DFT results

PTh (Fm-3m) / r2SCAN / bulk modulus: 117 GPa [experiment: bulk modulus = 137 GPa]
HoIrSi (Pnma) / PBE / density: 11.94 g/cm³ / energy above competing phases: -40 meV/atom / states at Fermi level: 0.37 per eV per atom
AgCs₂S₄V (Fddd) / HSE06 / calculated least direct gap: 2.60 eV
α-Gd₂S₃ / r2SCAN+rVV10 / volume: 21.9 Å³ per atom [experiment: volume = 22.06 Å³/atom (293 K, diffraction)]
CoF₈Pb (Cmmm) / r2SCAN+U / largest atomic moment: 2.30 μB / magnetisation: 0.00 T / lead of parallel spins over the best other order: -7.1 meV per magnetic atom
CuF₂ (Pbca) / r2SCAN / largest altermagnetic splitting: 0.14 eV / mean altermagnetic splitting: 0.029 eV / lead of the best altermagnetic order over the best other: 1.1 meV per magnetic atom
Ge₃MnRe (P-4c2) / r2SCAN / energy of formation: 0.04 eV per atom
LiO₄Os (C2/m) / the RPA on the volume (on PBEsol's orbitals) / volume by the RPA: 10.51 Å³ per atom
YRh3C (Pm-3m) / r2SCAN / net moment: 0.00 μB per atom
Fe₂Si₂Y (I4/mmm) / r2SCAN / bulk modulus: 130 GPa
G-phase Co₁₆Hf₆Si₇ / r2SCAN / net moment: 0.00 μB per atom
Co₄MnSc₃ (Im-3m) / r2SCAN / states at Fermi level: 0.49 per eV per atom
AlPt (I4/m) / r2SCAN / density: 11.15 g/cm³ / cohesive energy: 5.43 eV/atom / states at Fermi level: 0.264 per eV per atom [experiment: AlPt (P213): density = 12.8 g/cm³ (X-ray)]
CCdN₂ (R-3m) / r2SCAN / density: 4.80 g/cm³ / energy above competing phases: -12 meV/atom / cohesive energy: 4.58 eV/atom
F₅TiTl (I2₁2₁2₁) / r2SCAN+U / volume: 16.3 Å³ per atom
orthorhombic CaNbO₃ / PBEsol+DMFT at 600 K / magnetic ions' share of the states at the poorer edge of the gap by DMFT, taken as 0 if there is no gap or a wide band sets it: 0.0 %